Calculations on SnSiO4 [P2, #3] with hybrid DFT (HSE06) yield a computed smallest direct gap of 4.038 eV.

With HSE06@PBE, we obtain for GeBi2Sb2Se7 [P3m1, #156] (biaxially strained by +1% in the (0001) plane, cell otherwise fixed) (remark: doubtful: the step to a band edge, which was taken from another method's bands, may not hold here) a computed smallest direct gap of 0.358 eV.

With mBJ, we obtain for zinc gallium aluminum oxide (Zn6GaAl3O12) [Cm, #8] (under biaxial strain of +2% in the (001) plane) a computed smallest direct gap of 3.008 eV.

With PBE0@PBE, we obtain for 2H-WSe2 [P63/mmc] a computed smallest direct gap of 2.848 eV. In experiments on it, the smallest direct gap is 1.62 eV (spectroscopic ellipsometry).

Calculations on SrHgPbSe3 [P-6] (on the lattice of CaHgPbSe3) with DFT (PBE) yield a computed smallest direct gap of 0.553 eV.

With PBE0@PBE, we obtain for a 2D sheet of Sb2Ge3O9 (uniaxial strain of +1% in the sheet plane, transverse to the shortest primitive vector) a computed smallest direct gap of 6.379 eV.

With PBE0@PBE, we obtain for K2SbNbO6 [Pmm2, #25] (biaxially strained by -3% in the (100) plane, cell otherwise fixed) a computed smallest direct gap of 4.526 eV.

Calculations on SnSi7C8 [P3m1, #156] (under biaxial strain of +0.8% in the (0001) plane) with HSE06@PBE yield a computed smallest direct gap of 3.674 eV.

Calculations on magnesium zinc oxide (MgZnO2) [P4mm, #99] (+0.75% uniaxial deformation along [001]) with HSE06@PBE yield a computed smallest direct gap of 4.568 eV. Experimentally, MgZnO2 (alloy, P63mc) has a band gap of 4.5 eV (film).

With DFT (r2SCAN), we obtain for indium gallium aluminum nitride (InGa3Al2N6) [P-4m2, #115] (under biaxial strain of +1.5% in the (001) plane) a computed smallest direct gap of 1.736 eV.

Calculations on wurtzite SiGe [P63mc] with GFN1-xTB (tight binding) yield a computed smallest direct gap of 1.050 eV.

With HSEsol, we obtain for barium tin lead oxide (Ba2SnPbO6) [P4/mmm, #123] (at 2.5 GPa) (remark: doubtful: the step to a band edge, which was taken from another method's bands, may not hold here) a computed smallest direct gap of 1.324 eV.

Calculations on magnesium titanium selenide (MgTiSe3) [P4mm, #99] with GW (G₀W₀@PBE) yield a computed smallest direct gap of 2.112 eV.

With hybrid DFT (HSE06), we obtain for Al2SbBi [R3m, #160] a computed smallest direct gap of 1.078 eV.

Calculations on rubidium nickel sulfide (Rb2Ni3S4) [Fmmm, #69] (-0.75% uniaxial deformation along [010]) with hybrid DFT (HSE06) yield a computed smallest direct gap of 2.659 eV.

Calculations on rhombohedral BaTiO3 with DFT (PBEsol) yield a computed smallest direct gap of 2.547 eV. In experiments on BaTiO3 (tetragonal, P4mm), the smallest direct gap is 3.13 eV (single crystal, 298 K, from k^2 extrapolation, optical absorption edge).

Calculations on scandium aluminum oxide (ScAl3O6) [R3, #146] (+3.6% uniaxial deformation along [0001]) with HSE03 yield a computed smallest direct gap of 7.114 eV.

With DFT (PBEsol), we obtain for a 2D sheet of Sn2S3Se a computed smallest direct gap of 1.113 eV.

With HSE06@PBE, we obtain for ZrSnSSe3 [P3m1] (+1% biaxial strain in the (0001) plane) a computed smallest direct gap of 1.810 eV.

With HSE06@PBE, we obtain for SiGe5N8 [Pm, #6] a computed smallest direct gap of 4.015 eV.

With HSEsol, we obtain for LaSb5O12 [R-3m, #166] (biaxially strained by +2.4% in the (0001) plane, cell otherwise fixed) a computed smallest direct gap of 4.349 eV.

Calculations on scandium yttrium oxide (ScYO3) [P3m1, #156] with HSEsol yield a computed smallest direct gap of 5.850 eV.

Calculations on InSbSe2Te [R3m, #160] (under biaxial strain of +1% in the (0001) plane) with GLLB-SC yield a computed smallest direct gap of 0.522 eV.

With DFT (LDA), we obtain for Al2BN3 [P63mc, #186] a computed smallest direct gap of 4.807 eV.